Calculated properties

CrSn2 (P6422) by PBEsol => mean atomic volume 19.7 Å3/atom [expt.: CrSn2 (Fddd): volume = 19.68 Å³/atom (diffraction)]
TiSi3C4 (P-4m2, #115), Hf replacing Ti, 1 out of 4 by PBEsol => lattice constant a 3.147 angstrom, c-axis length 9.039 angstrom, average bond length at the dopant site (4 nearest neighbors) 2.115 angstrom, volumetric strain based on volume per atom 1.430 %
Cu, (0001) surface slab, ~14 Å thick by optB88-vdW => E_vac − E_F 5.08 eV
lautite (CuAsS) (Pnma, #62), (100) surface plane, 11.4 Å thick by r2SCAN => electron affinity 4.15 eV
CuPt-ordered Ga2AsSb, neutral native Sb interstitial, supercell size: 28 atoms, reference: pure elements by SevenNet-l3i5 (machine-learned potential) => E_f 2.56 eV
Ga2ScAlSe6 (R3, #146) by PBE => hole effective mass (harmonic mean over directions) 0.859 m_e
GeSiO4 (100) surface (Pmn21, #31), 7.0 Å thick by HSE06@PBE => electron affinity 5.52 eV
AgGaSeTe (010) surface (Cc, #9), 8.6 Å thick by PBEsol => mean distance to the closest neighbouring atom 2.519 angstrom, slab thickness between the outermost nuclei 7.572 angstrom, shortest interatomic distance 2.427 angstrom
In3Ga2As5 (100) surface (I-4m2, #119), 6.4 Å thick by LAK => electron affinity 4.40 eV
L10 MnGa (110) surface, 7.5 Å thick by LDA => theoretical band gap 0.00 eV
wurtzite AlAs, neutral H in an interstitial position, simulation box of 36 atoms by PBEsol => maximum atomic displacement in the host lattice 0.455 angstrom
W3MoS8 (Imm2, #44) by HSE03 => theoretical band gap 1.21 eV [expt.: Mo0.25W0.75S2 (alloy, P63/mmc): optical gap = 1.9 eV (1 layer, reflectance contrast at room temperature)]
Sb4SeSTe4, 2D sheet by PBEsol => ΔH_f -0.12 eV per atom
Ga4AlAs5 (100) surface (Imm2, #44), 8.1 Å thick by r2SCAN => mean distance to the closest neighbouring atom 2.433 angstrom, slab thickness between the outermost nuclei 6.518 angstrom, shortest interatomic distance 2.419 angstrom
Al2TaNbO8 (Cm, #8) by PBEsol => B_0 189 GPa
Ga2TeSe (P3m1, #156) by PBE+D3 => ΔH_f -0.53 eV per atom